Calculated properties

Task: estimate the LDA result for Ag2HgSiTe4 (I-42m, no. 121).
Answer: average volume per atom 30 Å³ per atom

Q: What does mBEEF give for Cr2Co (Fd-3m, no. 227) ((111) biaxial strain, ε = -0.5%)?
A: The average volume per atom is 11 Å³ per atom.

Q: What does SevenNet-0 (machine-learned potential) give for Hf3TiN (Pm-3m)?
A: The average volume per atom is 18 Å³ per atom.

Task: estimate the HSE result for Sn7Se5Te2 (R-3m).
Answer: average volume per atom 28 Å³ per atom

Task: estimate the non-SCC DFTB (tight binding) result for alpha-quartz SiO2 (P3221) (at 4 GPa).
Answer: average volume per atom 11 Å³ per atom
When SiO2 (P3221) at ambient pressure is measured, the volume is 12.56 Å³/atom (diffraction).

Task: estimate the HSE result for Zr3InN (Pm-3m, no. 221).
Answer: average volume per atom 18 Å³ per atom

Q: What does LDA give for YCu4Zn2 (I4/mmm, no. 139)?
A: The average volume per atom is 13 Å³ per atom.

Q: What does r²SCAN give for Sr2PtCuP2 (Amm2)?
A: The average volume per atom is 21 Å³ per atom.

Q: What does GGA-PBEsol give for Ta6O (C2/m)?
A: The average volume per atom is 16 Å³ per atom.

Task: estimate the MACE-MPA-0 (machine-learned potential) result for LaTaO4 (I41/a).
Answer: average volume per atom 14 Å³ per atom
Measurements on LaTaO4 (Cmc21) find a volume of 13.63 Å³/atom (diffraction).

Task: estimate the r²SCAN+D4 result for In4NPSbAs (I-4, no. 82).
Answer: average volume per atom 25 Å³ per atom

Task: estimate the GGA-PBEsol result for AuO (P4_2/mmc, no. 131).
Answer: average volume per atom 15 Å³ per atom

Q: What does optB88-vdW give for Pt2S3Te (P3m1)?
A: The average volume per atom is 21 Å³ per atom.

Q: What does LDA give for Ag2Cu3In (P-62m, no. 189)?
A: The average volume per atom is 14 Å³ per atom.

Q: What does PBE0-1/3+SOC give for ordered Cs0.5Rb0.5NaTiO3 (Amm2, no. 38)?
A: The average volume per atom is 15 Å³ per atom.

Task: estimate the r²SCAN result for CsLiZnS2 (I-4m2, no. 119).
Answer: average volume per atom 23 Å³ per atom

Q: What does PET-OMAD-S (machine-learned potential) give for Pb3S2BrCl (Cm, no. 8)?
A: The average volume per atom is 31 Å³ per atom.

Task: estimate the GGA-PBEsol result for BaMg3La2 (P4/mmm, no. 123).
Answer: average volume per atom 33 Å³ per atom

Task: estimate the TM result for FeIr3 (R-3m, no. 166).
Answer: average volume per atom 14 Å³ per atom

Q: What does GGA-PBEsol give for Pt5Pd (P2/m)?
A: The average volume per atom is 15 Å³ per atom.

Task: estimate the PET-OMAD-S (machine-learned potential) result for half-Heusler ZrPtSn (uniaxially strained by -3% along [001]).
Answer: average volume per atom 21 Å³ per atom

Task: estimate the BEEF-vdW result for CdSnO3 (R3c).
Answer: average volume per atom 13 Å³ per atom

Q: What does MACE-MPA-0 (machine-learned potential) give for InB3Sb4 (Cm, no. 8)?
A: The average volume per atom is 22 Å³ per atom.

Q: What does MACE-MPA-0 (machine-learned potential) give for ordered Cd0.375Hg0.625S0.75Se0.25 (P3m1, no. 156)?
A: The average volume per atom is 28 Å³ per atom.